DFT results

Formula & Symmetry & Functional & Volume [Å³/atom] & observed \\
\hline
IrCr3N & Pm-3m, no. 221 & OFR2 & 11.2 & - \\
Sn16Al16La6Sb21 & P-3m1, no. 164 & r2SCAN & 31.9 & - \\
Hf4NbIrBi2 & I4/mcm & r2SCAN+rVV10 & 21.0 & - \\
TaIr6InB & F-43m & r2SCAN & 14.3 & - \\
Mg2BaSb2 & P-3m1, no. 164 & r2SCAN & 32.5 & volume 31.92 Å³/atom (diffraction) \\
B9C2N9 & R3m, no. 160 & HSE06 & 5.8 & - \\
fergusonite lutetium tantalate & C2/c, no. 15 & HSE06 & 11.9 & LuTaO4 (P2/c): volume 11.92 Å³/atom (diffraction) \\
O3-NaScO2 & R-3m & HSE06 & 11.7 & volume 11.77 Å³/atom (diffraction) \\
lithium gallate & I-42d, no. 122 & r2SCAN & 10.7 & LiGaO2 (Pna21): volume 10.75 Å³/atom (diffraction) \\
Cs2P4O11 & P21212 & HSEsol & 20.7 & - \\
RuNa4Ge & P4/nmm, no. 129 & r2SCAN & 29.5 & - \\
lithium lutetium fluoride & P21/c, no. 14 & r2SCAN & 11.3 & - \\
Be6Ni & R-3, no. 148 & r2SCAN & 8.2 & - \\
Ni3ZnN & Cmcm & r2SCAN & 10.2 & - \\
Ga2BiO6 & P42/mnm, no. 136 & r2SCAN & 11.3 & - \\
ZnBaCl2F2 & Cmc21, no. 36 & r2SCAN & 19.9 & - \\
TaSc3B6 & Amm2, no. 38 & r2SCAN & 10.8 & - \\
MgSb2Te2Se2 & R-3m & vdW-DF-cx & 27.6 & - \\
AgReCa2H6 & Fm-3m, no. 225 & r2SCAN & 10.6 & - \\
orthorhombic YFeO3 & Pnma & r2SCAN+U & 11.3 & volume 11.19 Å³/atom (diffraction) \\
CoSc2Ta3O6F12 & P-3 & r2SCAN+rVV10 & 13.7 & - \\
V3Mg4CuO12 & I-42d, no. 122 & HSE06 & 11.2 & - \\
alpha-vanadium pentoxide & Pmmn, no. 59 & r2SCAN & 12.7 & volume 12.91 Å³/atom (diffraction) \\
Ca2Na5SF2 & P-3m1, no. 164 & r2SCAN & 27.6 & - \\